Computed values

r2SCAN gives tetragonal Ti4CrFeC4H2 in P4mm a shear modulus of 122 GPa and a Young's modulus of 296 GPa.
G0W0 from HSE06 gives orthorhombic LaMnAsTe in Pmmn (start: HSE06) a band gap by G0W0 from HSE06 of 0.81 eV, a least direct gap within one spin by G0W0 from HSE06 of 1.19 eV, a splitting of the conduction edge between the spins by G0W0 from HSE06 of 0.00 eV and a splitting of the valence edge between the spins by G0W0 from HSE06 of 0.00 eV.
HSE06 predicts that tetragonal barium triselenide (BaSe3) in P-42_1m has a calculated least direct gap of 1.99 eV. As measured, it has a smallest direct gap of 1.7 eV (powder, optical absorption edge).
r2SCAN gives orthorhombic Mg2NbN3 in Amm2 a shear modulus of 27 GPa and a Young's modulus of 72 GPa.
r2SCAN+U gives rhombohedral Cu2NiSiO6 in R3 a shear modulus of 83 GPa and a Young's modulus of 221 GPa.
r2SCAN gives a (11-22)-oriented surface of hexagonal Ru2B3 in P6_3/mmc a surface energy of 2.97 J/m2.
r2SCAN predicts that Zn2MoO5 in Ama2 has a volume of 12.2 Å³/atom.
r2SCAN gives InPaO4 in P2/c a formation energy of -3.01 eV/atom.
r2SCAN gives a (130)-oriented surface of tetragonal NaMn4N4 in I4/m a surface energy of 1.07 J/m2.
r2SCAN+rVV10 gives triclinic CaAlC2 in P-1 a volume of 13.1 Å³/atom.
r2SCAN gives trigonal indium suboxide (In2O) in P-3m1 a formation energy of -0.97 eV/atom.
r2SCAN predicts that orthorhombic Zn3InAlN4 in Pca2_1 has a formation energy of -0.36 eV/atom.
r2SCAN predicts that CrNb12O10 in I4mm has a density of 7.47 g/cm³, an energy above competing phases of 31 meV/atom, a cohesive energy of 6.64 eV/atom and a states at Fermi level of 0.33 per eV per atom.
r2SCAN+U gives orthorhombic Ga3VO6 in Pbca a volume of 11.1 Å³/atom.
r2SCAN+U+rVV10 predicts that monoclinic Fe4Ta2O9 in C2 has a density of 7.21 g/cm³ and an energy above competing phases of 3 meV/atom.
HSE06 predicts that triclinic Te8O17F15 in P1 has a magnetic moment of 0.00 μB/atom.
r2SCAN+rVV10 gives cubic WZn3As4 in P-43m a density of 6.13 g/cm³, an energy above competing phases of 100 meV/atom and a cohesive energy of 3.29 eV/atom.
r2SCAN+U gives monoclinic Fe2TcO5 in C2/c a formation energy of -1.70 eV/atom.
r2SCAN+rVV10 gives BiSc2F3 in P4mm a volume of 20.1 Å³/atom.
PBEsol+DMFT at 600 K with a fixed double counting, paramagnetic predicts that tetragonal Pd8Pb in I4/mmm (double counting: fixed, bands: pbesol, kelvin: 600) has a paramagnet's gap by DMFT of 0.0 eV, a mass enhancement by DMFT of 1.10, an electronic heat capacity coefficient γ by DMFT, per formula unit of 21.2 mJ/(mol K²), a paramagnet's largest lasting local moment along one axis by DMFT of 0.10 μB and a largest instantaneous local moment along one axis by DMFT of 0.69 μB.
r2SCAN+rVV10 gives TiAlAs2 in P3m1 a formation energy of -0.52 eV/atom.
r2SCAN gives cubic MnRuIrSi in F-43m a magnetic moment of 0.00 μB/atom.
r2SCAN+rVV10 gives La2ZnNiS6 in P-1 a density of 4.87 g/cm³, an energy above competing phases of 88 meV/atom and a cohesive energy of 4.87 eV/atom.
SCAN predicts that CaLaGaP in Cmcm (remark: the magnetic order is undecided) has a magnetic moment of 0.04 μB/atom.
r2SCAN predicts that a (001)-oriented surface of tetragonal Li6Mn2ON2S in P4bm (remark: may be polar) has a surface energy of 0.82 J/m2.
r2SCAN+rVV10 predicts that TiVCl4 in P2/c has a formation energy of -1.82 eV/atom.
r2SCAN predicts that the (100) surface of ThVO3N in C2/m has a surface energy of 0.73 J/m2.
r2SCAN gives orthorhombic Ba2NbAs3 in Pnma (non-spin-polarized) a formation energy of -1.13 eV/atom.
r2SCAN gives orthorhombic Mn3CoGa2 in Cmmm a formation energy of -0.25 eV/atom.
r2SCAN+rVV10 predicts that triclinic Y2TaTe5 in P-1 has a density of 6.38 g/cm³, an energy above competing phases of 63 meV/atom, a cohesive energy of 4.84 eV/atom and a states at Fermi level of 0.29 per eV per atom.
r2SCAN gives a (001)-oriented surface of tetragonal GdHf4Fe5 in P4/mmm a work function of 2.13 eV.
r2SCAN+U predicts that Li2Ni5MnO8 in Cmcm has a shear modulus of 95 GPa and a Young's modulus of 240 GPa.